First-principles data

At the DFT-PBEsol level, Cu1 Rb1 Te1 (space group P6$_{3}$/mmc) shows an E$_{form}$ of -0.54 eV/atom.

At the DFT-PBEsol level, Mg1 Mo1 Rh2 (space group P4/mmm) shows a bulk modulus of 179 GPa.

At the DFT (LDA) level, full-Heusler ScCo$_{2}$Sn shows an average DOS within approximately ±0.2 eV of the Fermi level of 0.534 states/eV per atom, a ⟨v$_{F}$⟩ of 3.326 10⁵ m/s, an electron spin polarization in an energy window around E$_{F}$ of 35.72 % and a maximum spin magnetic moment on a single atom of 0.549 Bohr magnetons. Experimentally, it has an ordered moment of 0.55 μB (for Co, magnetization at 5 K).

At the DFT-PBEsol level, B2 Cs2 O6 Zr1 (space group R$\bar{3}$m) (remark: doubtful: it relaxed to a cell whose proportions differ from the given one's by over 8%) shows a computed bandgap of 3.51 eV.